r2SCAN+rVV10 run on FeCN2 (space group P63/mmc) finished: V/N = 10.1 A^3/atom; vs measured: volume = 10.87 Å³/atom (293 K, diffraction)